Crystal	Space group	System	Theory	Remark	Result	expt.
Ca₂BiTaO₆	Pmm2	-	LDA	-	mean electron effective mass 2.51 electron masses	-
TaW₂MoP₄	Pmm2	+2% uniaxial strain parallel to [100]	LDA	-	density of states within about 0.2 eV of the Fermi level 0.407 states/eV per atom	-
Cu3Al2S6	R3	-	PBEsol	-	formation energy -0.6 eV per atom	-
w-aluminium nitride	-	-0.5% (10-10) biaxial strain	PBE	-	mean electron effective mass 0.30 electron masses	-
Pb₂SnTi₃O₉	P4/mmm	under an applied pressure of 2 GPa	MACE-MPA-0 (machine-learned potential)	-	volume 12 Å³ per atom	-
dyscrasite (Ag₃Sb)	Pmm2	+1% (001) biaxial strain	PBEsol	-	lattice constant a 3.184 Å; lattice constant b 4.730 Å; lattice constant c 5.040 Å; density 9.742 g/cm³; mean distance to the nearest neighbour 2.908 Å; shortest distance from Sb to its first shell of neighbours 2.944 Å	Ag3Sb (Pmm2): a = 3.008, b = 4.828, c = 5.214 Å (diffraction, on the paper's own axes); unstrained Ag3Sb (dyscrasite, Pmm2): density = 9.74 g/cm³
Y₃ScMg₄	Im-3m	-	PBE	-	lowest optical phonon at the zone centre (negative if imaginary) 54.92 cm⁻¹	-
MnNbCl₆	P-31m	-	rev-vdW-DF2	-	largest spin moment on one atom 4.122 μB	-
RuCoNi₂Si₈	Cm	+1% uniaxial strain parallel to [100]	r2SCAN	-	density of states within about 0.4 eV of the Fermi level 0.256 states/eV per atom	-
Na₂Bi₂S₃Se	Imm2	+1.6% uniaxial strain parallel to [001]	LDA	-	volume 23 Å³ per atom	-
calcite-type nickelous carbonate	-	-1% uniaxial strain parallel to [11-20]	PBEsol	doubtful	mean electron effective mass 5.62 electron masses	-
LaRu2P2	I4/mmm	-	PBE	-	resistivity times mean free path, ρλ (along c) 8.718 10⁻¹⁶ Ω m²	-
GaAlAs₂	F-43m	-	PBEsol	-	lattice constant a 11.35 Å; density 4.484 g/cm³; mean distance to the nearest neighbour 2.455 Å	-
Li2ZnTiH8	P-1	+1.5% uniaxial strain along [001]	PET-OMat-S (machine-learned potential)	doubtful: it relaxed to a cell whose proportions differ from the given one's by over 8%	volume 10 Å³ per atom	-
ThP₂C	R-3m	-	MACE-MPA-0 (machine-learned potential)	doubtful: the cell is unstable against strain in DFT	elastic constant C11 129.7 GPa; elastic constant C12 161.9 GPa; elastic constant C13 61.51 GPa; elastic constant C33 146.3 GPa; elastic constant C44 -10.74 GPa	-
beta′-AgZn	Pm-3m	-2.25% biaxial (001) strain at constant perpendicular cell length	PBE	doubtful	energy relative to the unstrained cell 10.42 meV/atom	-